Calculated properties

| Formula | Symmetry | Case | expt. | Functional | Cell volume per atom [Å^3/atom] |
|---|---|---|---|---|---|
| Mg₃CdS₃Te | P3m1 | - | - | PET-MAD-S 1.6+D3(BJ) (machine-learned potential) | 25.3 |
| lithium hexafluoroaurate | R-3 | +1.6% isotropic strain within the (0001) plane | - | LDA | 10.7 |
| cubic perovskite NbSrO₃ | - | - | NbSrO3 (Pnma): volume = 13.07 Å³/atom (diffraction) | PBE | 13.4 |
| antimonic oxide | P2₁/c | - | Sb2O5 (C2/c): volume = 11.37 Å³/atom (diffraction) | PBEsol | 11.5 |